According to r2SCAN+rVV10, SbN2F5 (space group Immm) has a rate of change of the band gap with pressure of -42.9 meV/GPa, a theoretical slope of E_g versus the natural logarithm of volume of 0.42 eV, a theoretical dE_g^dir/d ln V of -0.09 eV and an inverse volume compressibility of 9.7 GPa.

At the DFT-r2SCAN level, CsGe (space group I41/acd, no. 142) shows a rate of change of the band gap with pressure of -38.9 meV/GPa, a theoretical slope of E_g versus the natural logarithm of volume of 0.58 eV, a theoretical dE_g^dir/d ln V of 1.66 eV and an inverse volume compressibility of 14.9 GPa.

At the DFT-r2SCAN level, BaCo2S3 (space group Cmcm, no. 63) shows a rate of change of the band gap with pressure of -97.9 meV/GPa, a theoretical slope of E_g versus the natural logarithm of volume of 3.35 eV, a theoretical dE_g^dir/d ln V of 3.95 eV, a relative change in magnetic moment per unit volumetric strain, (dM/M)/(dV/V) of 0.49 and an inverse volume compressibility of 34.2 GPa.

According to DFT-r2SCAN, KV5S8 (space group Cm) has a rate of change of the band gap with pressure of 0.0 meV/GPa, a theoretical slope of E_g versus the natural logarithm of volume of 0.00 eV, a theoretical dE_g^dir/d ln V of 0.10 eV, a relative change in magnetic moment per unit volumetric strain, (dM/M)/(dV/V) of 0.45 and an inverse volume compressibility of 63.5 GPa.

According to r2SCAN+U, potassium ferrate (space group Pnma, no. 62) has a rate of change of the band gap with pressure of -8.4 meV/GPa, a theoretical slope of E_g versus the natural logarithm of volume of 0.26 eV, a theoretical dE_g^dir/d ln V of 0.31 eV, a relative change in magnetic moment per unit volumetric strain, (dM/M)/(dV/V) of 0.07 and an inverse volume compressibility of 31.3 GPa.

According to DFT-r2SCAN, Ba2Cu2ThS5 (space group C2/m) has a rate of change of the band gap with pressure of -61.2 meV/GPa, a theoretical slope of E_g versus the natural logarithm of volume of 3.19 eV, a theoretical dE_g^dir/d ln V of 2.68 eV and an inverse volume compressibility of 52.1 GPa.

According to r2SCAN+U, LaO12Ti4Y3 (space group Pm, no. 6) has a rate of change of the band gap with pressure of -13.6 meV/GPa, a theoretical slope of E_g versus the natural logarithm of volume of 2.50 eV, a theoretical dE_g^dir/d ln V of 1.97 eV, a relative change in magnetic moment per unit volumetric strain, (dM/M)/(dV/V) of 0.09 and an inverse volume compressibility of 184 GPa.

At the DFT-r2SCAN level, MgTiWO6 (space group P-31c) shows a rate of change of the band gap with pressure of -7.1 meV/GPa, a theoretical slope of E_g versus the natural logarithm of volume of 0.92 eV, a theoretical dE_g^dir/d ln V of 0.39 eV and an inverse volume compressibility of 130 GPa.

At the r2SCAN+U level, Al4NiO8Zn (space group R3m, no. 160) shows a rate of change of the band gap with pressure of -2.2 meV/GPa, a theoretical slope of E_g versus the natural logarithm of volume of 0.47 eV, a theoretical dE_g^dir/d ln V of 0.37 eV, a relative change in magnetic moment per unit volumetric strain, (dM/M)/(dV/V) of 0.01 and an inverse volume compressibility of 212 GPa.

According to DFT-r2SCAN, AgO7P2Sr (space group P21/c, no. 14) has a rate of change of the band gap with pressure of 6.5 meV/GPa, a theoretical slope of E_g versus the natural logarithm of volume of -0.40 eV, a theoretical dE_g^dir/d ln V of -0.46 eV, a relative change in magnetic moment per unit volumetric strain, (dM/M)/(dV/V) of -0.01 and an inverse volume compressibility of 61.5 GPa.

According to r2SCAN+U, MnO6Si2Zn (space group C2/c, no. 15) has a rate of change of the band gap with pressure of -19.3 meV/GPa, a theoretical slope of E_g versus the natural logarithm of volume of 1.69 eV, a theoretical dE_g^dir/d ln V of 1.78 eV, a relative change in magnetic moment per unit volumetric strain, (dM/M)/(dV/V) of 0.02 and an inverse volume compressibility of 87.4 GPa.

At the r2SCAN+U level, Mo2O15P4 (space group P21, no. 4) shows a rate of change of the band gap with pressure of -16.4 meV/GPa, a theoretical slope of E_g versus the natural logarithm of volume of 0.63 eV, a theoretical dE_g^dir/d ln V of 0.66 eV, a relative change in magnetic moment per unit volumetric strain, (dM/M)/(dV/V) of 0.05 and an inverse volume compressibility of 38.4 GPa.

According to DFT-r2SCAN, Ba3Ga2N4 (space group C2/c, no. 15) has a rate of change of the band gap with pressure of 10.2 meV/GPa, a theoretical slope of E_g versus the natural logarithm of volume of -0.78 eV, a theoretical dE_g^dir/d ln V of -1.53 eV and an inverse volume compressibility of 76.1 GPa.

According to r2SCAN+U, nickel tungstate (space group P21/c, no. 14) has a rate of change of the band gap with pressure of -24.0 meV/GPa, a theoretical slope of E_g versus the natural logarithm of volume of 4.51 eV, a theoretical dE_g^dir/d ln V of 4.41 eV, a relative change in magnetic moment per unit volumetric strain, (dM/M)/(dV/V) of 0.12 and an inverse volume compressibility of 188 GPa. In experiments on NiWO4 (monoclinic wolframite, P2/c), the bulk modulus is 137 GPa (powder, high-pressure synchrotron XRD).

According to DFT-r2SCAN, β-Si3N4 (space group P63/m) has a rate of change of the band gap with pressure of 14.8 meV/GPa, a theoretical slope of E_g versus the natural logarithm of volume of -3.78 eV, a theoretical dE_g^dir/d ln V of -3.99 eV and an inverse volume compressibility of 255 GPa. As measured, it has a bulk modulus of 234 GPa (β).

At the DFT-r2SCAN level, Cs2H6InNa (space group Fm-3m, no. 225) shows a rate of change of the band gap with pressure of 68.7 meV/GPa, a theoretical slope of E_g versus the natural logarithm of volume of -1.62 eV, a theoretical dE_g^dir/d ln V of -2.29 eV and an inverse volume compressibility of 23.5 GPa.